Simulation summary

According to r2SCAN, Sc₄Al₃N₇ [R3̄m, no. 166] (R-3m order with 14% unlike pairs) has a density of 4.221 g/cm3, an average distance from each atom to its closest neighbor of 2.151 Å, a lattice parameter a of 3.053 Å and a unit-cell edge length c of 52.45 Å.
At the PBEsol level, Pt3Li3Sn2 [Pmm2] shows a DOS within ~0.2 eV of EF of 0.275 states/eV per atom.
According to r2SCAN, Ir₁₁Ni [P6̄m2, no. 187] (at 4 GPa) has a DOS within ~0.4 eV of EF of 1.179 states/eV per atom.
As measured, unstrained CuCl (P63mc) has a volume of 21.25 Å³/atom (diffraction). According to PBE+D3(BJ), wurtzite CuCl [P63mc] (-1% uniaxial strain along [1-100]) has an atomic volume of 19.4 A^3/atom.
In the lab, AlTaO4 (C2/m) shows a volume of 11.73 Å³/atom (diffraction). According to PET-MAD-S 1.6 (machine-learned potential), AlTaO₄ [P2/c, no. 13] has an atomic volume of 10.1 A^3/atom.
According to LDA, SnSi₇C₈ [P3m1, no. 156] (+4.5% shear strain between [11-20] and [0001]) has a harmonic mean of the directional hole effective masses of 0.634 m₀.
At the PBE+D3(BJ) level, VSnS₃Se [P3m1, no. 156] shows a near-EF spin polarization of 87.67 % and a maximum spin magnetic moment on a single atom of 1.150 μB.
In the lab, unstrained TiCu (amorphous) shows a density of 6.25 g/cm³. In the lab, unstrained TiCu (γ, B11, P4/nmm) shows a = 3.11, c = 5.89 Å. According to r2SCAN, gamma-TiCu (+1.5% uniaxial strain along [110]) has a lattice parameter a of 3.128 Å, a unit-cell edge length c of 5.826 Å, a density of 6.493 g/cm3, an average distance from each atom to its closest neighbor of 2.578 Å, a shortest Ti–X distance (X in the first shell) of 2.617 Å and a strain averaged over the two transverse directions of -0.396 %.
At the r2SCAN level, Sr₂HfTiO₆ [Pmm2, no. 25] (-1.5% biaxial strain in the (010) plane) shows an atomic volume of 12.7 A^3/atom.
When unstrained KTaO3 (Pm-3m) is measured, the volume is 12.69 Å³/atom (298 K, diffraction). According to PBE, perovskite KTaO₃ (-2% biaxial strain in the (001) plane) has an atomic volume of 12.7 A^3/atom.
Experimentally, unstrained W2C (orthorhombic, Pbcn) has a band gap of 0 eV (metallic, no gap). According to PBEsol, W2C [Pbcn] (-0.8% uniaxial strain along [001]) has a calculated E_gap of 0.00 eV.
When LaAlO3 (Pm-3m) at ambient pressure is measured, the volume is 11.08 Å³/atom (diffraction). At the PET-OMAD-S (machine-learned potential) level, cubic perovskite LaAlO₃ (at 9 GPa) shows an atomic volume of 10.5 A^3/atom.
According to HSE06, Li₂MnN₂ [P3̄m1, no. 164] has a magnetization M of 0.60 Bohr magnetons per atom.
At the PBEsol level, Sn₃N₄ [I4̄3d, no. 220] shows an energy relative to the P31c phase of 4.72 meV atom⁻¹.
According to PET-MAD-S 1.6 (machine-learned potential), TiSiO4 [F-43m] (+3.6% shear strain between [110] and [001]) has a lowest ω_opt(Γ) (< 0 if imaginary) of -53.82 cm^-1.
At the r2SCAN level, Ba₂TiSnO₆ [P4/mmm, no. 123] (+3% uniaxial strain along [110]) shows a lattice parameter a of 4.126 Å, a unit-cell edge length c of 8.050 Å, a density of 6.513 g/cm3, an average distance from each atom to its closest neighbor of 2.182 Å, a shortest Ti–X distance (X in the first shell) of 1.941 Å and a maximum first-shell bond length around titanium of 2.063 Å.
According to PBE0, Lu₂CH₂ [I4̄m2, no. 119] has a calculated lowest direct bandgap of 2.823 eV.
According to LAK, SnSi4C5 [R3m] (+3% biaxial strain in the (0001) plane) has an electron band mass of 0.38 m₀.
At the PBEsol level, Co₂Pt₃Al₅ [Cmmm, no. 65] (on the lattice of Co2Ni3Al5) shows a DOS within ~0.2 eV of EF of 0.483 states/eV per atom, a near-EF spin polarization of 1.05 % and a maximum spin magnetic moment on a single atom of 0.224 μB.
According to r2SCAN, ScGaAl₂N₄ [P4/mmm, no. 123] (remark: doubtful) has an electron band mass of 0.28 m₀.
At the HSE06@PBE level, a 2D slab of Bi₃SbS₆ shows a calculated E_gap of 1.43 eV.
When PtGe2 (Pnnm) is measured, the band gap is 0 eV (metallic, no gap). At the r2SCAN level, PtGe₂ [Cmce, no. 64] shows a calculated E_gap of 0.00 eV.
According to PBEsol, Mn₂IrPd [C2/m, no. 12] has a lattice parameter a of 8.590 Å, a lattice parameter b of 2.767 Å, a unit-cell edge length c of 4.610 Å, a density of 12.62 g/cm3, an average distance from each atom to its closest neighbor of 2.604 Å and an angle β between the conventional lattice vectors a and c of 101.2 degrees.
At the PBEsol level, MgIr₂Al [Fm3̄m, no. 225] shows a lattice parameter a of 6.051 Å, a density of 13.06 g/cm3 and an average distance from each atom to its closest neighbor of 2.620 Å.
When unstrained Si (phase not stated) is measured, the hole mass is 0.16 m_e (smallest effective mass). According to PBEsol, open-framework Si (Si24) [Cmcm, no. 63] (-3.6% uniaxial strain along [010]) (remark: doubtful: the gap is so narrow that the bands may be inverted) has a harmonic mean of the directional hole effective masses of 0.283 m₀.
According to PBE+U, V₅MnO₉F₃ [Amm2, no. 38] has a magnetization M of 0.61 Bohr magnetons per atom.
According to PBEsol, B1 ScSe has a formation enthalpy of -1.68 eV atom⁻¹.
At the vdW-DF-cx level, HfCoNiSi₂ [I4̄m2, no. 119] (+1% uniaxial strain along [110]) shows a DOS within ~0.2 eV of EF of 0.765 states/eV per atom and a maximum spin magnetic moment on a single atom of 0.001 μB.
At the PET-MAD-S 1.6 (machine-learned potential) level, ZrMoN₂ [R3̄m, no. 166] shows a formation enthalpy of -1.07 eV atom⁻¹.
According to PBEsol, CoWP [Pnma, no. 62] has a DOS within ~0.4 eV of EF of 0.618 states/eV per atom.
According to LDA (VWN), NbSbI [P6̄m2, no. 187] has a calculated E_gap of 0.00 eV.
According to PBE, Ca₄PBiO [I4mm, no. 107] has a lowest ω_opt(Γ) (< 0 if imaginary) of 77.09 cm^-1.